Mg4CdO5 in No. 71, P = 8 GPa / DFT (PBEsol) / lowest optical-branch frequency at the BZ center (negative for an imaginary mode): 109.3 cm^-1
Sc5InN6 in No. 10, -2% axial strain in the [010] direction / r2SCAN meta-GGA / CBM effective mass: 0.31 m0
NaKHgTe2 in No. 115 / PET-OMAD-S (machine-learned potential) (remark: without LO-TO splitting) / highest Γ-point phonon frequency: 160 cm^-1
Ga6AlP2As5 in No. 8 / DFT (PBEsol) / CBM effective mass: 0.06 m0
SnGe2SiO8 in No. 12, under biaxial strain of +3% in the (001) plane / DFT-LDA / calculated lowest direct band-gap energy E_dir: 1.695 eV
FeCoO2 in P2/m / DFT (PBEsol) / unit-cell edge length a: 3.121 Å / unit-cell parameter b: 2.789 Å / length of lattice vector c: 4.181 Å / density: 6.775 g/cc / mean NN distance: 2.091 Å / β (conventional cell): 98.70 °
CsCl-type BeNi, under biaxial strain of +0.8% in the (001) plane / DFT (PBE) / cell volume per atom: 9.0 Å³ per atom
In5PdSn2 in Pmm2 / DFT-LDA (remark: without LO-TO splitting) / highest Γ-point phonon frequency: 151 cm^-1
galena (PbS), under biaxial strain of +0.75% in the (001) plane / DFT (PBE) / density: 7.252 g/cc / mean NN distance: 2.996 Å / shortest Pb–neighbor distance in the first coordination shell: 2.996 Å / maximum first-shell bond length around lead: 3.024 Å / out-of-plane strain normal to (001): -0.177 %; vs observed: unstrained PbS (rock salt, Fm-3m): density 7.6 g/cm³ (300 K)
Al3Se2S, atomically thin sheet / DFT-LDA / electron affinity (EA): 4.19 eV
MoP in No. 187, under biaxial strain of -1% in the (0001) plane / WC / density of states within about 0.2 eV of the Fermi energy: 0.368 states/eV per atom / average Fermi velocity: 6.491 10⁵ m/s / E_strained − E_unstrained: 3.673 meV/atom / half-trace of the in-plane stress tensor (compression negative): -4.009 GPa
La2NiS4 in No. 139, -2% axial strain in the [001] direction / DFT (PBE) / unit-cell edge length a: 4.720 Å / length of lattice vector c: 14.43 Å / density: 4.800 g/cc / mean NN distance: 2.623 Å / shortest Ni–neighbor distance in the first coordination shell: 2.360 Å / maximum first-shell bond length around nickel: 2.360 Å
ZrOHCl in No. 25, under biaxial strain of -1.6% in the (001) plane / PW91 / density of states within about 0.2 eV of the Fermi energy: 0.623 states/eV per atom / average Fermi velocity: 2.152 10⁵ m/s
Ta2TiVC4 in No. 47, under biaxial strain of +1.6% in the (010) plane / PET-OMat-S (machine-learned potential) / cell volume per atom: 10.8 Å³ per atom
soda niter (NaNO3), under biaxial strain of -3% in the (0001) plane / PBE+D3 / E_strained − E_unstrained: 4.563 meV/atom / half-trace of the in-plane stress tensor (compression negative): -1.949 GPa
Sb4S3Se3 in Pmc21, +3.6% uniaxial strain along [001], other dimensions held / HSE06@PBE (remark: doubtful: the step to a band edge, which was taken from another method's bands, may not hold here) / calculated energy gap: 1.34 eV; vs observed: Sb4S3Se3 (alloy, Pnma): band gap 1.33 eV (nanostructure, optical absorption)
SrMnO3 in No. 194 / r2SCAN meta-GGA (remark: without LO-TO splitting) / highest Γ-point phonon frequency: 713 cm^-1; vs observed: SrMnO3 (Pm-3m): highest zone-centre phonon 508 cm⁻¹ (polycrystal, 95.8% dense, 80 K, Raman)
Au3CdPb in P3m1 / DFT (PBE) / density of states within about 0.2 eV of the Fermi energy: 0.289 states/eV per atom
SiO2 in No. 180, +1% axial strain in the [11-20] direction / PET-OMAD-S (machine-learned potential) / cell volume per atom: 13.9 Å³ per atom; vs observed: unstrained SiO2 (P6222): volume 13.23 Å³/atom (diffraction)
TiV2NbO8 in No. 47, +0.8% axial strain in the [100] direction / DFT (PBE) / net magnetic moment μ: 0.24 μB/atom
Ga2NAs in No. 156 / WC (remark: doubtful: it includes the strain energy of another functional's geometry) / E_f: -0.11 eV per atom
CsKS in No. 216 / DFT (PBEsol) / CBM effective mass: 0.35 m0
TaMo3C4 in No. 221 / DFT (PBEsol) / cell volume per atom: 10.4 Å³ per atom
Cs2HBr in No. 123 / revPBE / harmonic mean of the directional hole effective masses: 1.562 m0
Sc2O3 in C2/m, at 4 GPa / DFT (PBEsol) / cell volume per atom: 11.6 Å³ per atom; vs observed: Sc2O3 (Ia-3) at ambient pressure: volume 11.96 Å³/atom (diffraction)
Co3NiSi8 in Pm-3m / r2SCAN meta-GGA / cell volume per atom: 12.6 Å³ per atom
Na2MgSe2 in No. 72, -1.2% axial strain in the [001] direction / PBE0 / calculated energy gap: 3.81 eV
CaVAsO6 in No. 8 / DFT (PBEsol) / cell volume per atom: 14.5 Å³ per atom
cubic perovskite KBiO3 in Pm-3m / LAK / cell volume per atom: 15.2 Å³ per atom
Ba2CeMoS6 in P4/mmm / DFT (PBEsol) / spin polarization near the Fermi level: 31.97 % / largest local magnetic moment (spin contribution): 0.940 μ_B
GeSi9 in Imm2, +6.75% shear strain between [100] and [001] / DFT (PBEsol) / mean NN distance: 2.332 Å / shortest Ge–neighbor distance in the first coordination shell: 2.357 Å / maximum first-shell bond length around germanium: 2.423 Å
Te in C2/m / PBE+D3(BJ) (remark: doubtful: it relaxed to a cell whose proportions differ from the given one's by over 8%) / cell volume per atom: 31.7 Å³ per atom; vs observed: Te (P3221): volume 33.77 Å³/atom (diffraction)